DFT results

cubic Os₂Ta₄C (space group Fd3̄m, no. 227) was studied in r²SCAN, where its theoretical density equals 17.42 g cm⁻³, its energy above the convex hull of competing phases equals 56 meV per atom, its E_coh equals 8.42 eV/atom and its electronic DOS g(E_F) equals 0.75 per eV per atom.
cubic BiRbO₃ (space group Pm3̄m, no. 221) was studied in r2SCAN+rVV10, from the Fermi surface, where its average Drude plasma frequency equals 2.49 eV.
Within r²SCAN, orthorhombic LuRbF₄ (space group Pmma, no. 51) (remark: without LO-TO splitting) is found to have a highest-frequency Γ mode without LO–TO splitting of 476 1/cm.
Within PBEsol, WC (space group Fm-3m) is found to have a theoretical density of 15.86 g cm⁻³, an energy above the convex hull of competing phases of 452 meV per atom and an electronic DOS g(E_F) of 0.51 per eV per atom. In the lab, WC (hexagonal, P-6m2) shows a density of 15.55 g/cm³ (theoretical density).
Within r²SCAN, tetragonal TiScN₂ (space group P4/mmm, no. 123) is found to have a ΔR between polarizations at 633 nm of 15 points, an average interband ε_2 from 800 to 2500 nm of 1.4, an average C_abs/V of a small sphere in water (λ = 700–1350 nm) of 23.7 μm² per μm³ and an average C_abs/V of a small sphere in water (λ = 400–700 nm) of 16.6 μm² per μm³.
The (111) surface of Zr6ON2 (space group Pnnm) was studied in r²SCAN, where its surface energy σ equals 2.01 J/m².
Within r²SCAN, tetragonal Ir₂AlO₆ (space group P4₂/mnm, no. 136) is found to have a B_0 of 274 GPa.
PbGeO3 (space group Cmc21) was studied in r²SCAN, where its G equals 21 GPa and its modulus of elasticity equals 52 GPa.
Ca3VO4 (space group I4/mmm) was studied in r2SCAN+U, where its cell volume per atom equals 12.8 Å³ per atom.
cubic Sn₄Cu₄MgLu₃ (space group P4̄3m, no. 215) was studied in r²SCAN, where its theoretical density equals 8.41 g cm⁻³, its energy above the convex hull of competing phases equals 23 meV per atom, its E_coh equals 4.10 eV/atom and its electronic DOS g(E_F) equals 0.29 per eV per atom.
cubic HgPtLi (space group F4̄3m, no. 216) was studied in r2SCAN+rVV10, where its cell volume per atom equals 19.8 Å³ per atom.
BiRhO3 (space group R3c) (temperature: 300) was studied in Boltzmann equation in r2SCAN, where its average κ_L (r2SCAN, 300 K) equals 9.9 W m⁻¹ K⁻¹, its lattice thermal conductivity along the least conductive direction at room temperature (BTE, r2SCAN) equals 9.69 W m⁻¹ K⁻¹, its max-to-min anisotropy ratio of the phonon thermal conductivity at room temperature from r²SCAN BTE calculations equals 1.07, its mean relative spectral width of the phonon modes at room temperature from Boltzmann transport theory at the r²SCAN level equals 1.97 % and its proportion of κ_L due to wave-like phonon tunnelling at room temperature (Boltzmann equation, r2SCAN) equals 3.09 %.
Li4ON2 (space group Immm) was studied in r²SCAN, where its net magnetic moment μ equals 0.00 μB/atom.
Within r²SCAN, tetragonal Ga₂Ca₂NaN₂H (space group I4/mmm, no. 139) (spin-orbit: if heavy) is found to have a r2SCAN resistivity of a square wire of width 8 nm at room temperature, including any spin-orbit correction of 21.8 μΩ cm.
rock-salt CaTe (space group Fm3̄m, no. 225) was studied in HSE06, where its calculated direct band gap equals 3.53 eV, its calculated electronic band gap E_g with SOC included equals 2.03 eV, its theoretical density equals 4.29 g cm⁻³ and its energy above the convex hull of competing phases equals -953 meV per atom. In the lab, it shows an optical gap of 4.1 eV and a density of 4.33 g/cm³ (B1).
rhombohedral Sb₂TeSeS (space group R3m, no. 160) was studied in r2SCAN+rVV10, where its net magnetic moment μ equals 0.00 μB/atom.
Within r²SCAN, tetragonal TiBi₈F₆(1 0 1) (space group P4/nmm, no. 129) is found to have a surface energy σ of 0.12 J/m².
Within r²SCAN, Sr4Al2Ir2SbAsO6 (space group P4mm) is found to have a net magnetic moment μ of 0.00 μB/atom.
Within r²SCAN, cubic Sn₂AuNaCl₆ (space group Pa3̄, no. 205) is found to have an E_f of -1.18 eV/atom.
chalcopyrite CuBSe2 (space group I-42d) was studied in PBEsol, with the gap widened to HSE06's, where its optical dielectric constant ε_∞ with the gap opened to match HSE06 equals 8.3 and its static relative permittivity ε_r with the bandgap opened to match HSE06 equals 9.3.
hexagonal SrO (space group P6₃/mmc, no. 194) was studied in PBEsol's harmonic phonons, where its band gap shift due to zero-point motion in a fixed cell equals -354 meV and its ΔE_g(300 K) at fixed lattice parameters equals -409 meV.
Within r²SCAN, tetragonal Be₂CuBSe₄(1 0 3) (space group I4̄2m, no. 121) is found to have a surface energy σ of 0.64 J/m².
Within r²SCAN, orthorhombic Al₈Co₂KSi (space group Cmmm, no. 65) is found to have a B_0 of 89 GPa.
tetragonal InCsTe₂ (space group I4̄2d, no. 122) was studied in r2SCAN+rVV10, where its G equals 8 GPa and its modulus of elasticity equals 21 GPa.